When monoclinic NiCl2 [C2/m] is calculated with rev-vdW-DF2 (remark: not the ground state), the largest local spin magnetic moment μ_spin is 1.421 μ_B. In experiments on NiCl2 (R-3m), the ordered moment is 2.11 μB (for Ni).
When rhombohedral GaBP2 [R3m] is calculated with rev-vdW-DF2, the volume per atom is 16.1 Å³ per atom.
We ran SevenNet-0 (machine-learned potential) on tetragonal ordered PbHf0.5Ti0.5O3 [P4mm] and found that its Voigt–Reuss–Hill shear modulus is 42.98 GPa, its VRH Young's modulus is 112.7 GPa, its relative energy vs. the Pmm2 polymorph is -6.82 meV/atom, its Poisson's ratio (Voigt–Reuss–Hill average) is 0.311, its polycrystalline longitudinal sound velocity is 4.221 km s⁻¹ and its v_t (polycrystal) is 2.208 km s⁻¹.
We ran r2SCAN on hexagonal TaReTe4 [P-6m2] (remark: doubtful: it includes the strain energy of another functional's geometry) and found that its ΔE_f is -0.13 eV atom⁻¹.
We ran PBE on trigonal BAlN2 [P3m1] and found that its lowest zone-centre optic mode frequency (negative when imaginary) is 122.5 cm^-1, its one-third of the trace of the high-frequency dielectric tensor is 4.806, its long-wavelength refractive index n_∞ averaged over polarisation directions is 2.192 and its double refraction (n_e − n_o) is 0.005.
We ran PBE on WC-type NbN [P-6m2] and found that its density ρ is 8.109 g/cm^3, its average nearest-neighbor distance is 2.236 Å, its lattice parameter a is 2.961 Å, its length of lattice vector c is 2.883 Å and its minimum nearest-neighbour distance for Nb is 2.236 Å. Measurements on it find a = 2.95 Å (WC type, Nb-rich limit of homogeneity range). Measurements on NbN (hexagonal) find a density of 8.43 g/cm³.
When monoclinic Ba5Cr5O14 [C2/m] is calculated with PBE+U, the largest local spin magnetic moment μ_spin is 2.870 μ_B. As measured, Ba5Cr5O14 (5-layer polytype, P-3m1) has an ordered moment of 1.4 μB (for Cr, 5 K, neutron powder diffraction).
We ran rev-vdW-DF2 on rhombohedral ordered SnSi1.5Ge0.5C2 [R3m] (at 4.5 GPa) and found that its volume per atom is 14.2 Å³ per atom.